Calculated properties

| Compound | Space group | System | experimental value | Method | Remark | Result |
|---|---|---|---|---|---|---|
| TaPd | P4/nmm | (001) in-plane biaxial strain of -1.5% | - | DFT-r2SCAN | - | length of lattice vector a 3.238 Å; unit-cell edge length c 6.182 Å; ρ_calc 14.72 g/cm^3; mean nearest-neighbour (NN) spacing 2.678 Å; minimum distance from Pd to its nearest neighbors 2.678 Å; longest Pd–X distance (X = first-shell neighbor) 3.238 Å |
| TiPtIn | P63/mmc | - | - | TM | - | volume per atom 17 Å³ per atom |
| BaHfBi2 | R-3m | - | - | DFT-HSE06 | - | wavenumber of the lowest-lying optical phonon at the Brillouin zone centre (negative if imaginary) 70.92 cm-1 |
| SeO2 | P42/mbc | - | - | HSE06+D3(BJ) | without LO-TO splitting | maximum zone-center phonon frequency (no LO-TO splitting) 973 cm-1 |
| Ba3AlO4F | I4/mcm | - | - | AK13 | - | mean electronic dielectric constant ε_∞ 3.360; long-wavelength index of refraction (isotropic average) 1.833; signed birefringence (n_ε − n_ω) -0.018 |
| GeSbTe3 | R3m | under uniaxial strain of -1.6% in the [1-100] direction | - | DFT (LDA) | - | volume per atom 29 Å³ per atom |
| Pd5Sn7 | I4mm | [100] axis strained by -4.5%, remaining dimensions unchanged | - | PET-OMat-S (machine-learned potential) | - | strain energy E_s 19.51 meV/atom; tension-positive uniaxial stress -6.791 GPa |
| hexagonal digallium trisulfide | - | (0001) in-plane biaxial strain of -2% | unstrained Ga2S3 (Cc): volume = 21.34 Å³/atom (294 K, diffraction) | DFT-PBEsol | - | volume per atom 21 Å³ per atom |
| SrMg4AsP7 | P1 | - | - | DFT-PBEsol | doubtful | ε(0) 24 |
| AgAlSe2 (silver aluminium diselenide) | P-4m2 | - | AgAlSe2 (I-42d): volume = 23.83 Å³/atom (diffraction) | DFT (LDA) | - | volume per atom 23 Å³ per atom |
| ZrRuNiAl | F-43m | - | - | DFT-PBEsol | - | elastic tensor component C44 81.30 GPa; Poisson's ratio ν_H in the Hill approximation 0.381; isotropic aggregate V_P 5.607 km s⁻¹; polycrystalline shear wave velocity 2.459 km s⁻¹; Debye temperature Θ_D from the average sound velocity 338.3 K |
| MnWV4 | F-43m | - | - | DFT-HSE06 | - | magnetization M 0.3 Bohr magnetons per atom |